DFT results

Within r2SCAN+rVV10, SnSi₁₁ (C2) is found to have a volume per atom of 21 Å^3/atom.
HfLaNO₂ (Pmma) (at 9 GPa) was studied in MACE-MPA-0+D3(BJ) (machine-learned potential), where its volume per atom equals 13 Å^3/atom.
Within SevenNet-0 (machine-learned potential), ilmenite NaBiO3 (R-3) is found to have a volume per atom of 15 Å^3/atom. In the lab, it shows a volume of 14.31 Å³/atom (diffraction).
Within SevenNet-0 (machine-learned potential), HfV2TiSi8 (Cm) (remark: doubtful: it relaxed to a cell whose proportions differ from the given one's by over 8%) is found to have a volume per atom of 14 Å^3/atom.
Within GGA-PBE, AgInSSe (I212121) is found to have a volume per atom of 27 Å^3/atom.
Within r2SCAN meta-GGA, In5Ga3P3Sb5 (Pm) is found to have a volume per atom of 29 Å^3/atom.
VTaO4 (I41md) was studied in GGA-PBEsol, where its volume per atom equals 11 Å^3/atom.
Within MACE-MPA-0 (machine-learned potential), Lu2Sc2Si3 (P-6m2) (at 4 GPa) is found to have a volume per atom of 24 Å^3/atom.
Within GGA-PBEsol, InSc₂P₃ (P6̄m2) is found to have a volume per atom of 19 Å^3/atom.
Within GGA-PBEsol, SrTiO3 (R3m) is found to have a volume per atom of 12 Å^3/atom. Experimentally, SrTiO3 (Pm-3m) has a volume of 11.91 Å³/atom (diffraction).
WMo3N4 (P2/m) (+1% uniaxial strain along [010]) was studied in GGA-PBE, where its volume per atom equals 10 Å^3/atom.
Within GGA-PBEsol, SnInAu (Amm2) is found to have a volume per atom of 24 Å^3/atom.
Within GGA-PBEsol, ScAlO3 (R-3c) is found to have a volume per atom of 9 Å^3/atom. As measured, ScAlO3 (Pnma) has a volume of 9.30 Å³/atom (293 K, diffraction).
NbTaO₅ (Pmn2₁) (+3% uniaxial strain along [001]) was studied in GGA-PBEsol, where its volume per atom equals 14 Å^3/atom.
Within SevenNet-l3i5 (machine-learned potential), PtFe2 (P-3m1) is found to have a volume per atom of 12 Å^3/atom.
ordered Si₀.₅Sn₀.₅ (P3m1) was studied in GGA-PBE, where its volume per atom equals 28 Å^3/atom.
ordered W₀.₈₇₅Mo₀.₁₂₅ (C2/m) (+1.6% uniaxial strain along [010]) was studied in GGA-PBE, where its volume per atom equals 16 Å^3/atom.
Li2BiAsF12 (P-1) was studied in r2SCAN meta-GGA, where its volume per atom equals 13 Å^3/atom.
WSnO₅ (Pm) (-1.2% uniaxial strain along [001]) was studied in GGA-PBE, where its volume per atom equals 14 Å^3/atom.
WZ InAs was studied in DFT-LDA, where its volume per atom equals 28 Å^3/atom. Experimentally, InAs (F-43m) has a volume of 27.79 Å³/atom (diffraction).
Within GGA-PBE, LaNaO₂ (R3̄m) is found to have a volume per atom of 17 Å^3/atom.
MnFeCoNi (Pmm2) (+0.8% biaxial strain in the (001) plane) was studied in MEAM (force field), where its volume per atom equals 12 Å^3/atom.
Within GGA-PBEsol, NbTaN (Cm) (+3% biaxial strain in the (001) plane) is found to have a volume per atom of 14 Å^3/atom.
Within GGA-PBE, Ba6In5N (R-3c) (-2.4% biaxial strain in the (11-20) plane) is found to have a volume per atom of 36 Å^3/atom. When unstrained Ba6In5N (R-3c) is measured, the volume is 35.98 Å³/atom (293 K, diffraction).